According to HSEsol, HfSiC2 (P3m1) has a computed band gap of 1.51 eV. According to MACE-MPA-0 (machine-learned potential), Ba₃SrSn₂O₈ (Amm2) has a lowest optical phonon at the zone centre (negative if imaginary) of -51.32 cm⁻¹. According to MACE-MPA-0 (machine-learned potential), ordered Mg₀.₅Zn₀.₅O (Pmn2₁) has a formation energy of -2.17 eV per atom. At the PBE+D3(BJ) level, CaSi (Fm-3m) shows a formation energy of 0.21 eV per atom. Experiment gives CaSi (Cmcm) a formation enthalpy of -99.21 kJ/mol (powder, 298 K, Knudsen effusion mass spectrometry and microbalance).